DFT results

r²SCAN+D4 gives BaIn₂O₄ (R-3m) an electron band mass of 0.41 m_0. GLLB-SC predicts that C₆H₁₄F₂N₂O₁₀Sn₂ (P-1) (pressurized to 3 GPa) (remark: doubtful) has an electron band mass of 3.48 m_0. PBEsol gives TlAlF6 (R-3) an E_form of -2.6 eV/atom. PBEsol+SOC gives YbPt₃B₂ (P6/mmm) (remark: 4f levels left out) a calculated E_gap of 0.0 eV. CHGNet 0.3.0 (machine-learned potential) predicts that Nb₂Mo₅W₅ (P2/c) (biaxial ε∥ = -0.5%, (001) plane) has an elastic strain energy of 0.589 meV atom⁻¹ and a direction-averaged in-plane stress σip (positive for tension) of -1.137 GPa. r²SCAN+rVV10 predicts that KLiMnCl₆ (P312) has a total magnetic moment per atom of 0.3 μB per atom. PBEsol gives PdGe₄ (P3₁21) (remark: doubtful: the average over energy may be far from the value at the Fermi level itself, and can even change the other way) a density of electronic states g(E) within roughly 0.4 eV on either side of the Fermi level of 0.338 states/eV per atom. r2SCAN predicts that Pb2CdSnTe4 (Cccm) has a lattice constant a of 9.017 Å, a cell length b of 12.76 Å, a lattice parameter c of 9.023 Å, a mass density of 7.394 g/cm³, an avg. NN distance rNN of 3.141 Å and a shortest Sn–X distance (X in the first shell) of 3.151 Å. LDA predicts that TiPtAl₂ (P4/mmm) (keeping the TiNiAl₂ lattice) has a density of electronic states g(E) within roughly 0.2 eV on either side of the Fermi level of 0.323 states/eV per atom and an average Fermi velocity of 4.245 10⁵ m/s. vdW-DF-cx predicts that ScCuSe₂ (R-3m) has a shear modulus (VRH average) of 10.83 GPa, a Hill-averaged Young's modulus of 30.51 GPa, an elastic stiffness coefficient c11 of 71.29 GPa, an elastic stiffness coefficient c12 of 26.51 GPa and an elastic stiffness coefficient c13 of 43.37 GPa. r2SCAN gives Na₅HF₄ (C2/m) an electron band mass of 0.71 m_0. PBEsol predicts that CaAu₄In₂ (I4/mmm) has a volume of 20 Å³ per atom. In experiments on unstrained SrZrO3 (Pnma), the volume is 13.79 Å³/atom (diffraction). CAM-B3LYP gives orthorhombic perovskite SrZrO₃ (Pnma) (+2.4% uniaxial strain parallel to [100]) a volume of 14 Å³ per atom. PET-MAD-S 1.6 (machine-learned potential) gives CaYCu₂Sn₂ (P-3m1) a bulk elastic modulus of 56 GPa. PBEsol gives Ir3Co (I4/mmm) (+2% uniaxial strain along [001]) a lattice constant a of 3.725 Å, a lattice parameter c of 7.668 Å, a mass density of 19.84 g/cm³, an avg. NN distance rNN of 2.634 Å, a shortest Co–X distance (X in the first shell) of 2.634 Å and a distance from cobalt to the furthest atom in its first coordination sphere of 2.673 Å. mBEEF gives NbTi₆Mo (P4/mmm) a density of electronic states g(E) within roughly 0.2 eV on either side of the Fermi level of 1.928 states/eV per atom. PBEsol predicts that Na₂BaSiSe₄ (I-42m) has an elastic stiffness coefficient c11 of 58.88 GPa, an elastic stiffness coefficient c12 of 17.81 GPa, an elastic stiffness coefficient c13 of 17.83 GPa, an elastic stiffness coefficient c33 of 46.17 GPa and an elastic stiffness coefficient c44 of 11.63 GPa. HSE06 gives Ca₂TiSnPN₃ (Pm) (biaxial ε∥ = -1.2%, (001) plane) a volume of 15 Å³ per atom. BEEF-vdW predicts that SrNi₂O₃ (Cmmm) has a density of electronic states g(E) within roughly 0.2 eV on either side of the Fermi level of 0.676 states/eV per atom, a spin polarization P close to the Fermi level of -44.62 % and a highest spin moment of any atom of 0.359 μ_B. PBEsol predicts that Mg2Pb5S5Se2 (Cm) (-3% uniaxial strain along [010]) has an elastic strain energy of 4.682 meV atom⁻¹ and an applied uniaxial stress (σ > 0 for tension) of -2.031 GPa. HSE06 gives A15 V₃Ge (+1.5% uniaxial strain parallel to [110]) a density of electronic states g(E) within roughly 0.2 eV on either side of the Fermi level of 0.911 states/eV per atom. HSE06 gives Y₃Fe₂Au (P4/mmm) (keeping the Y₃Ru₂Au lattice) a density of electronic states g(E) within roughly 0.2 eV on either side of the Fermi level of 0.518 states/eV per atom, a spin polarization P close to the Fermi level of -1.15 % and a highest spin moment of any atom of 3.244 μ_B. optPBE-vdW gives WS₂ (R-3m) a density of electronic states g(E) within roughly 0.2 eV on either side of the Fermi level of 0.427 states/eV per atom and an average Fermi velocity of 4.397 10⁵ m/s. HSE06 predicts that LuAlB2O6 (R-3) has a calculated E_gap of 7.8 eV. AK13 predicts that Ag₂ZnSnS₄ (I-42m) has an optical transition energy (median) of 6.243 eV. PBEsol gives Pb₂AlBiO₆ (Fm-3m) a minimum optical phonon frequency ω_min at the Γ point (imaginary modes negative) of -157.6 cm^-1. PBEsol gives Hg2Zn3S4Se (I-4m2) an E_form of -0.5 eV/atom. r2SCAN predicts that La₂Cu₄GeSb₃ (P-4m2) has a volume of 21 Å³ per atom. r2SCAN predicts that RuCu8 (I4/mmm) has a mass density of 9.530 g/cm³, an avg. NN distance rNN of 2.522 Å, a lattice constant a of 7.653 Å, a lattice parameter c of 3.626 Å and a mean distance d_avg of the 12 nearest atoms from the Cu site of 2.553 Å. PBEsol gives UVC₂ (Pnma) (+2.25% uniaxial strain parallel to [001]) a density of electronic states g(E) within roughly 0.4 eV on either side of the Fermi level of 0.928 states/eV per atom, an elastic strain energy of 6.550 meV atom⁻¹ and an applied uniaxial stress (σ > 0 for tension) of 8.059 GPa. HSE06 predicts that AlB2-type YSi₂ (under uniaxial strain of +2% in the [0001] direction, other dimensions fixed) has a density of electronic states g(E) within roughly 0.2 eV on either side of the Fermi level of 0.553 states/eV per atom, an average Fermi velocity of 7.528 10⁵ m/s, an elastic strain energy of 3.032 meV atom⁻¹ and an applied uniaxial stress (σ > 0 for tension) of 2.564 GPa. LDA gives SnPtSSe3 (Cm) (remark: doubtful: it includes the strain energy of another functional's geometry) an E_form of -0.4 eV/atom.